compound  space group  method  remark  highest Γ-point phonon frequency [cm-1]  experiment
FeAlF5  Immm  r2SCAN+U  without LO-TO splitting  708  -
distorted 1T-niobium ditelluride  -  r2SCAN+rVV10  without LO-TO splitting  269  highest zone-centre phonon = 254.1 cm⁻¹ (monoclinic distorted 1T, Raman spectroscopy)
SrCu4Sn2  I4/mcm  r2SCAN meta-GGA  without LO-TO splitting  216  -
BiF$_{4}$  I4/mmm, no. 139  r2SCAN+rVV10  has imaginary modes; without LO-TO splitting  469  -
lanthanum selenite (La$_{2}$(SeO$_{3}$)$_{3}$)  Pnma, no. 62  r2SCAN meta-GGA  without LO-TO splitting  847  -
lithium borocarbide (LiBC)  P6$_{3}$/mmc, no. 194  r2SCAN meta-GGA  without LO-TO splitting  1183  highest zone-centre phonon = 1174 cm⁻¹ (hexagonal layered, powder, 300 K, infrared reflectivity with oscillator fit)
Rb$_{3}$VO(CO$_{3}$)(O$_{2}$)$_{2}$  Cm, no. 8  r2SCAN meta-GGA  without LO-TO splitting  1575  -
lanthanum aluminate (LaAlO$_{3}$)  Imma, no. 74  r2SCAN meta-GGA  without LO-TO splitting  768  -
Cu2ZnO3  Pmmn  r2SCAN meta-GGA  without LO-TO splitting  570  -
AgCs2NbSe4  #70  r2SCAN+rVV10  without LO-TO splitting  320  -
CdSnGeAsP  P1, no. 1  r2SCAN meta-GGA  without LO-TO splitting  325  -
yttrium indium oxide (YInO$_{3}$)  P6$_{3}$cm, no. 185  r2SCAN meta-GGA  without LO-TO splitting  641  highest zone-centre phonon = 611 cm⁻¹ (powder, 295 K, Raman)
Cu$_{2}$HgGeTe$_{2}$S$_{2}$  Fmm2, no. 42  r2SCAN meta-GGA  without LO-TO splitting  315  -
Ca2MnTiO6  P21/c  r2SCAN+U  without LO-TO splitting  799  -
marcasite-type NiSe2  Pnnm  r2SCAN meta-GGA  without LO-TO splitting  263  -
SrPt5  P6/mmm  r2SCAN meta-GGA  without LO-TO splitting  207  -
Y$_{3}$BiO$_{6}$  Cmc2$_{1}$, no. 36  r2SCAN meta-GGA  has imaginary modes; without LO-TO splitting  575  -
Mn$_{2}$TaO$_{5}$  Cmcm, no. 63  r2SCAN+U  has imaginary modes; without LO-TO splitting  821  -
β-magnesium molybdate  C2/m, no. 12  r2SCAN meta-GGA  without LO-TO splitting  990  -
Ba$_{2}$TeO$_{5}$  C2/c, no. 15  r2SCAN meta-GGA  has imaginary modes; without LO-TO splitting  705  -
La$_{6}$IrO$_{12}$  R-3, no. 148  r2SCAN meta-GGA  without LO-TO splitting  674  -
PbZr3O8  I-42m  r2SCAN meta-GGA  without LO-TO splitting  685  -
C$_{12}$H$_{10}$MnN$_{4}$O$_{10}$  C2/c, no. 15  r2SCAN+rVV10  without LO-TO splitting  3194  -
ZnBeS$_{2}$  Pna2$_{1}$, no. 33  r2SCAN meta-GGA  without LO-TO splitting  569  -
BaCoTaO$_{5}$  C2/c, no. 15  r2SCAN+U  has imaginary modes; without LO-TO splitting  893  -
AgAlSi$_{2}$O$_{6}$  C2/c, no. 15  r2SCAN meta-GGA  without LO-TO splitting  1121  -
BiNi$_{2}$FeO$_{6}$  R3, no. 146  r2SCAN+U  without LO-TO splitting  610  -
Ho3CuSiS7  P63  r2SCAN meta-GGA  without LO-TO splitting  561  -
InCrAsO$_{6}$  P4$_{2}$nm, no. 102  r2SCAN+U  has imaginary modes; without LO-TO splitting  823  -
Y$_{9}$In$_{3}$N$_{2}$  P-3m1, no. 164  r2SCAN meta-GGA  without LO-TO splitting  384  -
Sr$_{3}$GdRhO$_{6}$  R-3c, no. 167  r2SCAN meta-GGA  without LO-TO splitting  570  -
C11b TaNi$_{2}$  -  r2SCAN meta-GGA  has imaginary modes; without LO-TO splitting  258  -